{"compound": "ThCaRb2O4", "space_group": "P2/m", "method": "HSE06", "calculated band gap [eV]": 4.59}
{"compound": "CoAgCuBr4", "space_group": "I-4", "system": "+3% uniaxial strain along [110], other dimensions held", "method": "HSE06", "calculated band gap [eV]": 3.07}
{"compound": "Pd2Ta3", "space_group": "I4/mmm", "system": "+2% biaxial strain in the (001) plane", "method": "HSE06", "density of states within about 0.2 eV of the Fermi level [states/eV per atom]": 0.574, "mean in-plane stress, positive in tension [GPa]": 5.548}
{"compound": "Na5CuSbAs", "space_group": "R3m", "method": "r2SCAN", "hole mass (harmonic mean over directions) [m_e]": 0.517}
{"compound": "HgLi2SiSe4", "space_group": "I-42m", "method": "r2SCAN+D3(BJ)-ATM", "calculated band gap [eV]": 1.67}
{"compound": "Ga2Ta3Zr", "space_group": "Fmm2", "method": "PET-OMat-S (machine-learned potential)", "shear modulus (Hill average) [GPa]": 85.35, "Young's modulus (Hill average) [GPa]": 216.6, "Poisson's ratio (Hill average)": 0.269, "longitudinal speed of sound in a polycrystal [km/s]": 4.740, "transverse speed of sound in a polycrystal [km/s]": 2.666, "elastic Debye temperature [K]": 338.1}
{"compound": "InIrMn2", "space_group": "F-43m", "method": "PBEsol", "remark": "not the ground state", "magnetic moment [μB/atom]": 1.83}
{"compound": "GeS", "space_group": "P3m1", "system": "+2% biaxial strain in the (0001) plane, other dimensions held", "method": "HSE12s", "calculated smallest direct gap [eV]": 2.112, "experiment": "unstrained GeS (Pnma): smallest direct gap 1.59 eV (single crystal, 295 K, photoreflectance)"}